Calculated properties

1. W<sub>4</sub>S<sub>3</sub>O<sub>5</sub> [Cm]: PBE+D3(BJ) lattice constant a 10.11 Å, lattice constant b 5.882 Å, lattice constant c 7.185 Å, density 8.716 g/cm³, mean distance to the nearest neighbour 2.124 Å, β of the conventional cell 125.7 °
2. ordered Mg<sub>0.5</sub>Hg<sub>0.5</sub>Se [R3m]: r2SCAN+D3(BJ) (remark: doubtful: it includes the strain energy of another functional's geometry) formation energy -0.83 eV per atom
3. Co<sub>3</sub>NiSi<sub>4</sub> [P2<sub>1</sub>], (100)-oriented surface, thickness t = 8.9 Å: DFT-PBE mean distance to the nearest neighbour 2.265 Å, distance between the film's outermost nuclei 8.438 Å, shortest distance between two atoms 2.202 Å
4. Cd<sub>2</sub>ZnS<sub>3</sub> [C2], (100)-oriented surface, thickness t = 18.0 Å: DFT-PBEsol ionization energy 6.00 eV
5. Mg<sub>2</sub>AsCl [R3m], (11-20)-oriented surface, thickness t = 6.5 Å: SevenNet-l3i5 (machine-learned potential) surface energy 0.29 J/m²
6. ordered Ba<sub>0.5</sub>Ca<sub>0.5</sub>ReH<sub>9</sub> [P-3m1]: DFT (LDA) electron effective mass 1.59 electron masses
7. Ga2Al3As4Sb [Cm], Zn substituting for Ga (site 1 of 2), 1 in 6: LAK (remark: doubtful: it includes the strain energy of another functional's geometry) substitution energy 0.66 eV
8. MoSiC<sub>2</sub> [P-4m2], niobium dopant on a molybdenum site, 1 of 8 replaced: DFT-PBEsol density of states within about 0.4 eV of the Fermi level 0.626 states/eV per atom
9. NbNO [I41md], (110) surface, 8.4 Å film: DFT-PBEsol electron affinity 4.62 eV
10. AgAlSSe [R3m], under +3% of biaxial strain in the (0001) plane (on the ordered crystal's own axes): LDA+U theoretical gap between filled and empty levels 0.000 eV
11. ZnSiP2 [R3m], (11-20) surface, 3.8 Å film: DFT-PBE ionization energy 5.83 eV
12. InAlO<sub>3</sub> [R32], neutral vacancy on the oxygen sublattice (4-fold site), supercell size: 40 atoms, reference: pure elements: PBEsol+D3 (remark: doubtful: it includes the strain energy of another functional's geometry) formation energy 3.71 eV
13. In<sub>3</sub>P<sub>2</sub>Sb [P3m1], neutral vacancy on the antimony sublattice, calculated in a cell of 24 atoms: DFT-PBE (remark: doubtful) net spin moment of the cell 0.393 μB, largest spin moment on one atom 0.074 μB
14. SnGe<sub>10</sub>Si [Pm]: PBEsol+D3(BJ) density of states within about 0.4 eV of the Fermi level 0.058 states/eV per atom
15. Li<sub>3</sub>LaBi<sub>2</sub> [P-3m1]: DFT (r2SCAN) (remark: doubtful: it includes the strain energy of another functional's geometry) formation energy -0.87 eV per atom
16. α-GeTe: LAK (remark: doubtful: it includes the strain energy of another functional's geometry) formation energy 0.07 eV per atom; vs experiment: formation enthalpy = -49.5 kJ/mol (powder, 298 K)
17. TiSi [Cmmm], (100)-oriented surface, thickness t = 10.9 Å: DFT-PBE work function 3.89 eV
18. BaTaO<sub>3</sub> [Pm-3m]: PW91 density of states within about 0.4 eV of the Fermi level 0.232 states/eV per atom
19. ZrCl<sub>4</sub> [P-1], bromine dopant on a chlorine site (1-fold site), 1 of 24 replaced: MACE-MPA-0+D3(BJ) (machine-learned potential) substitution energy 0.37 eV
20. rock-salt NbC [Fm-3m], (001) surface, 6.7 Å film: DFT-PBEsol density of states within about 0.2 eV of the Fermi level 0.406 states/eV per atom
21. ordered Ga<sub>0.75</sub>Al<sub>0.25</sub>P<sub>0.25</sub>As<sub>0.75</sub> [R3m], (11-20)-oriented surface, thickness t = 6.0 Å: DFT (LDA) (remark: doubtful: it includes the strain energy of another functional's geometry) surface energy 0.92 J/m²
22. CdZn4S4Te [R3m], (11-20) surface, 6.0 Å film: PBE+D3(BJ) (remark: doubtful: it includes the strain energy of another functional's geometry) surface energy 0.57 J/m²
23. SnO<sub>2</sub>, (100) film, thickness ~12 Å, Se replacing the outermost O atoms: WC theoretical band gap 0.00 eV
24. Zn<sub>2</sub>La [Fd-3m], neutral carbon in an interstitial position, calculated in a cell of 24 atoms: DFT-PBEsol density of states within about 0.4 eV of the Fermi level 0.611 states/eV per atom
25. stannite-type Cu<sub>2</sub>ZnSnS<sub>4</sub>, neutral vacancy on the sulfur sublattice, supercell size: 32 atoms, reference: pure elements: PBE+D3(BJ) (remark: doubtful: it includes the strain energy of another functional's geometry) formation energy 1.90 eV
26. IrCu [R-3m]: BLYP (remark: doubtful: it includes the strain energy of another functional's geometry) formation energy 0.12 eV per atom
27. Mo3Sn, (0001) film, about 9 Å thick: DFT-PBEsol lattice constant a 5.700 Å, mean distance to the nearest neighbour 2.659 Å, height between the outermost atoms 7.628 Å
28. InGaAlAs<sub>3</sub> [Pm]: PBE+D3 electron effective mass 0.04 electron masses
29. ordered Zr<sub>0.5</sub>Hf<sub>0.5</sub>Se<sub>2</sub> [I-4m2], (100)-oriented surface, thickness t = 5.3 Å: DFT-PBEsol mean distance to the nearest neighbour 2.524 Å, distance between the film's outermost nuclei 3.339 Å, shortest distance between two atoms 2.460 Å
30. Na2Bi2S3Te [Cm], (010) surface, 8.3 Å film: PBE0@PBE electron affinity 2.69 eV
31. Li<sub>8</sub>PbO<sub>6</sub> [R-3], neutral vacancy on the oxygen sublattice, supercell size: 30 atoms, reference: pure elements: MACE-MPA-0 (machine-learned potential) formation energy 3.47 eV
32. HfZrCl8 [P2]: DFT (LDA) electron effective mass 1.97 electron masses